DFT results

HfTiGe2 (Cmmm, #65) was studied in PET-OMAD-S (machine-learned potential), where its formation energy per atom equals -0.53 eV atom⁻¹.

NbP (P6_3/mmc, #194) was studied in PET-OMat-S (machine-learned potential), where its formation energy per atom equals -0.55 eV atom⁻¹.

When YTaO4 (M' monoclinic, P2/c) is measured, the formation enthalpy is -2067 kJ/mol (powder, 298 K, oxide melt solution calorimetry with literature oxide enthalpies). Within r2SCAN, YTaO4 (I-4m2, #119) (remark: doubtful: it includes the strain energy of another functional's geometry) is found to have a formation energy per atom of -3.49 eV atom⁻¹.

Within LDA, Cd5HgSe6 (P-3m1) is found to have a formation energy per atom of -0.39 eV atom⁻¹.

Within PBEsol, SnGeSe2 (R-3m, #166) is found to have a formation energy per atom of -0.34 eV atom⁻¹.

Experiment gives InTe (I4/mcm) a formation enthalpy of -71.2 kJ/mol (298.15 K, direct synthesis in a calorimetric bomb). InTe (C2/m) was studied in PET-OMat-S+D3(BJ) (machine-learned potential), where its formation energy per atom equals -0.30 eV atom⁻¹.

Within PET-OMat-S (machine-learned potential), CoAgCu (Imm2) is found to have a formation energy per atom of 0.34 eV atom⁻¹.

TiPtS2Se2 (P2/m, #10) was studied in r²SCAN+D3(BJ)-ATM, where its formation energy per atom equals -0.90 eV atom⁻¹.

Within PBE+D3(BJ), Sb2O2BrI (P4mm, #99) is found to have a formation energy per atom of -1.13 eV atom⁻¹.

Within LDA, BiSbSe3 (C2, #5) is found to have a formation energy per atom of -0.25 eV atom⁻¹.

Within PBE, Cs2CuBiF6 (P4/mmm, #123) is found to have a formation energy per atom of -2.35 eV atom⁻¹.

Li2TaTe2 (P-4m2, #115) was studied in rSCAN (remark: doubtful: it includes the strain energy of another functional's geometry), where its formation energy per atom equals -0.27 eV atom⁻¹.

K4ZnP2 (R-3m, #166) was studied in PBE, where its formation energy per atom equals -0.41 eV atom⁻¹.

Within PBEsol, InGa2As3 (P3m1) is found to have a formation energy per atom of -0.25 eV atom⁻¹.

Te4Se5 (P1, #1) (P1 ordering, 67% unlike pairs) was studied in PBE (remark: doubtful: it includes the strain energy of another functional's geometry), where its formation energy per atom equals 0.02 eV atom⁻¹.

AlVO2Se2 (P-6m2, #187) was studied in PBE+D3(BJ), where its formation energy per atom equals -0.95 eV atom⁻¹.